## tetragonal CuBS2 (I-42d), Sn-on-Cu substitution (Sn_Cu), substituted fraction x = 1/8
HSE06 results
computed widest gap near the Fermi level: 0.791 eV
computed gap between filled and empty levels: 0.000 eV
measured: undoped CuBS2 (I-42d): band gap 3.61 eV (powder, UV-Vis diffuse reflectance)

## orthorhombic InCu3Ga4O8 (Pmm2), neutral Ga vacancy (V_Ga) (site 1 of 2), cell size N_atoms = 32
HSE06 results
remark: doubtful: a hybrid seldom loses a moment, so this one has probably kept a false state from its start
computed widest gap near the Fermi level: 1.484 eV
computed gap between filled and empty levels: 0.000 eV
net spin moment of the cell: 0.000 μB
largest spin moment on one atom: 0.000 μB

## monoclinic Tl2TeCl2Br4 (C2/m)
MS1 results
computed widest gap near the Fermi level: 2.302 eV
computed gap between filled and empty levels: 2.302 eV

## trigonal MgCd5STe5 (P3m1)
r²SCAN results
computed widest gap near the Fermi level: 1.262 eV
computed gap between filled and empty levels: 1.262 eV

## InAl5As6 (C2)
LDA results
computed widest gap near the Fermi level: 1.351 eV
computed gap between filled and empty levels: 1.351 eV

## InAl3N4 (Pm)
DD-PBE0 results
computed widest gap near the Fermi level: 3.843 eV
computed gap between filled and empty levels: 3.843 eV

## MgSiO3 post-perovskite, Bi-on-Si substitution (Bi_Si), doped with 8.33% bismuth
evGW0@r2SCAN results
computed widest gap near the Fermi level: 2.463 eV
computed gap between filled and empty levels: 2.248 eV
measured: undoped MgSiO3 (enstatite, Pbca): band gap 8.8 eV (300 K, normal-incidence specular reflectance)

## rhombohedral Sc2GaAl2N5 (R3m)
HSE06 results
computed widest gap near the Fermi level: 2.227 eV
computed gap between filled and empty levels: 2.227 eV

## monoclinic CdZnSiO4 (Cm), neutral O vacancy (V_O) (site 2 of 6), cell size N_atoms = 28
B3PW91 results
computed widest gap near the Fermi level: 2.746 eV
computed gap between filled and empty levels: 2.746 eV

## In5PAs3Sb (C2), Ge substituting for As (site 2 of 3), 1 in 9
HSE06 results
computed widest gap near the Fermi level: 0.244 eV
computed gap between filled and empty levels: 0.000 eV

## tetragonal ordered Cd0.5Zn0.5O (I-42d), Ga-on-Zn substitution (Ga_Zn), substituted fraction x = 1/8
HSE06 results
computed widest gap near the Fermi level: 1.248 eV
computed gap between filled and empty levels: 0.000 eV

## InGa3N4 (R3m)
HSE06 results
computed widest gap near the Fermi level: 1.778 eV
computed gap between filled and empty levels: 1.778 eV
measured: InGa3N4 (alloy, P63mc): band gap 2.55 eV (film, 105 nm, 295 K, optical transmission)

## scheelite-type YVO4 (I41/a), Bi-on-Y substitution (Bi_Y), doped with 12.5% bismuth
r2SCAN+D3(BJ) results
computed widest gap near the Fermi level: 2.819 eV
computed gap between filled and empty levels: 2.819 eV
measured: undoped YVO4 (I41/amd): optical gap 4.0 eV (absorption edge, approximate)

## monoclinic MgCd2Te3 (Cm), neutral Te vacancy (V_Te) (site 5 of 6), cell size N_atoms = 36
HSE06 results
computed widest gap near the Fermi level: 1.845 eV
computed gap between filled and empty levels: 1.845 eV

## ScOI, F substituting for O (site 2 of 2) in a sheet, 1 in 8
r²SCAN results
remark: doubtful: the moment doesn't fit the electron count, so bands are partly filled on this k-mesh
computed widest gap near the Fermi level: 2.229 eV
computed gap between filled and empty levels: 0.000 eV

## triclinic Cd4HgS2Se3 (P1), neutral Se vacancy (V_Se) (site 2 of 3), cell size N_atoms = 30
HSE06 results
computed widest gap near the Fermi level: 1.789 eV
computed gap between filled and empty levels: 1.789 eV

## cubic Li2PtH6 (Fm-3m)
vdW-DF3-opt2 results
computed widest gap near the Fermi level: 2.694 eV
computed gap between filled and empty levels: 2.694 eV

## BSe, Si-on-B substitution (Si_B) in a sheet, substituted fraction x = 1/32
HSE06 results
computed widest gap near the Fermi level: 3.311 eV
net spin moment of the cell: 1 μB
largest spin moment on one atom: 0.108 μB

## SrCuSF (P4/nmm), Br substituting for F, 1 in 8
BLYP results
computed widest gap near the Fermi level: 1.578 eV
computed gap between filled and empty levels: 1.578 eV
measured: undoped SrCuSF (P4/nmm): band gap 3.1 eV

## Bi3InSb2Te9, neutral Te vacancy (V_Te) (site 7 of 9) in a sheet, cell size N_atoms = 30
HISS results
computed widest gap near the Fermi level: 0.797 eV
computed gap between filled and empty levels: 0.797 eV

## tetragonal KAgC2 (P4/mmm)
DD-r2SCANH results
computed widest gap near the Fermi level: 4.477 eV
computed gap between filled and empty levels: 4.477 eV

## rhombohedral Ba2NH (R3m), C-on-N substitution (C_N), substituted fraction x = 1/7
HSE06 results
computed widest gap near the Fermi level: 1.272 eV
computed gap between filled and empty levels: 1.272 eV
net spin moment of the cell: 1 μB
largest spin moment on one atom: 0.331 μB

## rhombohedral NaIn2BiI6 (R3), Br-on-I substitution (Br_I) (site 1 of 2), doped with 16.7% bromine
PBEsol results
computed widest gap near the Fermi level: 1.716 eV
computed gap between filled and empty levels: 1.716 eV

## rhombohedral HgIn4P4S (R3m)
r²SCAN results
computed widest gap near the Fermi level: 0.759 eV
computed gap between filled and empty levels: 0.759 eV

## trigonal In3GaAl4N8 (P3m1)
HISS results
computed widest gap near the Fermi level: 1.965 eV
computed gap between filled and empty levels: 1.965 eV

## monoclinic MgPbSn2Te4 (P2/m)
HSE06 results
computed widest gap near the Fermi level: 0.321 eV
computed gap between filled and empty levels: 0.321 eV

## monoclinic Sc4GaAl3N8 (Cm)
LDA results
computed widest gap near the Fermi level: 2.498 eV
computed gap between filled and empty levels: 2.498 eV

## monoclinic Sr2Cu2HfSe5 (C2/m), Co-on-Cu substitution (Co_Cu), doped with 16.7% cobalt
r2SCANh results
computed widest gap near the Fermi level: 0.735 eV
computed gap between filled and empty levels: 0.735 eV
net spin moment of the cell: 2 μB
largest spin moment on one atom: 1.967 μB

## monoclinic Ag2Al2STe3 (C2)
rev-vdW-DF2 results
computed widest gap near the Fermi level: 1.135 eV
computed gap between filled and empty levels: 1.135 eV

## Fr2MoOCl5 (I4mm), neutral Mo interstitial, 36-atom cell
DD-r2SCANH results
remark: doubtful
computed widest gap near the Fermi level: 1.679 eV
computed gap between filled and empty levels: 1.679 eV

## cubic LuF3 (Pm-3m)
HSE06 results
computed widest gap near the Fermi level: 8.983 eV
computed gap between filled and empty levels: 8.983 eV

## monoclinic BaSr2ZnF8 (P2/m)
HSE06 results
computed widest gap near the Fermi level: 7.474 eV
computed gap between filled and empty levels: 7.474 eV